{"formula": "MgCd4O5", "sg": "C2/m", "xc": "GGA-PBE", "density of states within about 0.4 eV of the Fermi level [states/eV per atom]": 0.021}
{"formula": "ZrTaNb2N4", "sg": "P3m1", "xc": "GGA-PBEsol", "remark": "without LO-TO splitting", "highest zone-center phonon [cm-1]": 667}
{"formula": "ordered Ga0.8Al0.2As0.6P0.2Sb0.2", "sg": "Cm", "xc": "GFN1-xTB (tight binding)", "volume [Å³/atom]": 24}
{"formula": "hexagonal molybdenum disilicide", "case": "P on the Si site, dopant: P, 5.56%", "xc": "r²SCAN", "calculated gap between filled and empty levels [eV]": 0.000}
{"formula": "GaAl2Sb3 (010) surface", "sg": "Imm2", "case": "6.5 Å thick layer", "xc": "r²SCAN", "surface energy [J/m2]": 0.7}
{"formula": "B1 indium nitride", "xc": "GGA-PBE", "remark": "doubtful", "longitudinal speed of sound in a polycrystal [km/s]": 5.994, "transverse speed of sound in a polycrystal [km/s]": 3.450, "elastic Debye temperature [K]": 480.6, "lab value": "InN (P63mc): Debye temperature 660 K (calorimetric, fit over narrow temperature range, heat capacity Debye fit)"}
{"formula": "B1 magnesium selenide (001) surface", "case": "10.9 Å thick layer", "xc": "GGA-PBEsol", "electron affinity [eV]": 3.4}
{"formula": "WMoGe2Si2", "sg": "Cm", "xc": "GGA-PBE", "remark": "without LO-TO splitting", "highest zone-center phonon [cm-1]": 359}
{"formula": "quartz (silica)", "sg": "P3_221", "case": "(0001)-oriented surface, 9.1 Å thick layer", "xc": "r2SCAN+D3(BJ)", "ionization potential [eV]": 8.7, "lab value": "SiO2 (amorphous): ionisation energy 9.4 eV"}
{"formula": "ordered YSc0.5In0.5N2 (11-20) surface", "sg": "R-3m", "case": "5.0 Å thick layer", "xc": "HSEsol", "electron affinity [eV]": 2.5}
{"formula": "Ti3N2", "sg": "R-3c", "case": "(0001) surface, 7.2 Å film", "xc": "WC", "remark": "doubtful: it includes the strain energy of another functional's geometry", "surface energy [J/m2]": 3.2}
{"formula": "Tl4H3F", "case": "ultrathin sheet", "xc": "GGA-PBE", "height between the outermost atoms [Å]": 3.106, "lattice constant a [Å]": 5.221, "mean distance from F to its 5 nearest neighbours [Å]": 2.643, "mean distance from H to its 5 nearest neighbours [Å]": 2.622}
{"formula": "TiTaC", "sg": "P3m1", "xc": "PET-OMat-S (machine-learned potential)", "remark": "doubtful: the cell is unstable against strain in DFT", "elastic constant C44 [GPa]": 53.43, "Poisson's ratio (Hill average)": 0.302, "longitudinal speed of sound in a polycrystal [km/s]": 5.461, "transverse speed of sound in a polycrystal [km/s]": 2.909, "elastic Debye temperature [K]": 405.9}
{"formula": "SnGeH", "case": "sheet, with Cl for the outermost H", "xc": "GGA-PBE", "work function [eV]": 5.9}
{"formula": "FeB-type TiSi", "sg": "Pnma", "case": "(100) surface, 9.7 Å film", "xc": "PET-OMat-S (machine-learned potential)", "surface energy [J/m2]": 2.3}
{"formula": "InAlS3", "sg": "R3c", "xc": "PBE0@PBE", "calculated smallest direct gap [eV]": 3.461}
{"formula": "alpha-tungsten monoboride (110) surface", "case": "6.6 Å thick layer", "xc": "rev-vdW-DF2", "density of states within about 0.4 eV of the Fermi level [states/eV per atom]": 0.440}
{"formula": "Hf3Zr2TiN6", "sg": "C2/m", "xc": "GGA-PBE", "remark": "doubtful: it includes the strain energy of another functional's geometry", "formation energy [eV/atom]": -1.8}
{"formula": "ordered Si0.5Ge0.25Sn0.25", "sg": "R3m", "xc": "r²SCAN", "lattice constant a [Å]": 4.089, "lattice constant c [Å]": 20.11}
{"formula": "zinc-blende cadmium telluride", "sg": "F-43m", "case": "In on the Cd site, 1 in every 16 substituted", "xc": "GGA-PBE", "substitution energy [eV]": 0.9}
{"formula": "IrPtSi2 (010) surface", "sg": "P2_1/m", "case": "3.6 Å thick layer", "xc": "GGA-PBEsol", "surface energy [J/m2]": 1.7}
{"formula": "GaAlN2", "sg": "P3m1", "case": "neutral Al vacancy, under +0.5% of biaxial strain in the (0001) plane, 36-atom cell", "xc": "GGA-PBEsol", "mean outward shift of the defect site's first shell of neighbours [Å]": 0.237, "largest shift of a host atom [Å]": 0.239}
{"formula": "niobium(V) oxide (010) surface", "sg": "Pmmn", "case": "12.9 Å thick layer", "xc": "GGA-PBEsol", "electron affinity [eV]": 4.6, "lab value": "Nb2O5 (phase not stated): electron affinity 4.25 eV"}
{"formula": "cadmium tin arsenide", "sg": "R-3m", "case": "Al on the Cd site, 1 in every 7 substituted", "xc": "GGA-PBE", "remark": "doubtful: it includes the strain energy of another functional's geometry", "substitution energy [eV]": -0.5}
{"formula": "diamond cubic silicon", "xc": "GW (G₀W₀@PBE)", "calculated band gap [eV]": 1.1, "lab value": "band gap 1.12 eV (diamond cubic, 300 K, absorptance spectroscopy with Tauc analysis)"}
{"formula": "Hf2ZrSe6", "sg": "C2/m", "xc": "rev-vdW-DF2", "calculated smallest direct gap [eV]": 0.320}
{"formula": "WMoS3Se", "sg": "Cm", "case": "sheet, 2 layers", "xc": "PBE+D3(BJ)", "remark": "doubtful", "electron affinity [eV]": 4.5}
{"formula": "calcium metavanadate", "sg": "C2/m", "xc": "GGA-PBE", "volume [Å³/atom]": 16}
{"formula": "MnFePtGa (110) surface", "sg": "F-43m", "case": "4.2 Å thick layer", "xc": "GGA-PBE", "calculated band gap [eV]": 0.0}
{"formula": "AlB3N2As2", "sg": "Imm2", "xc": "GGA-PBE", "volume [Å³/atom]": 16}
{"formula": "Li5Zn", "sg": "P-62m", "xc": "PET-MAD-S 1.6 (machine-learned potential)", "elastic Debye temperature [K]": 326.0}
{"formula": "W2MoN3 (10-10) surface", "sg": "P-62m", "case": "4.3 Å thick layer", "xc": "GGA-PBE", "remark": "doubtful", "density of states within about 0.2 eV of the Fermi level [states/eV per atom]": 0.726}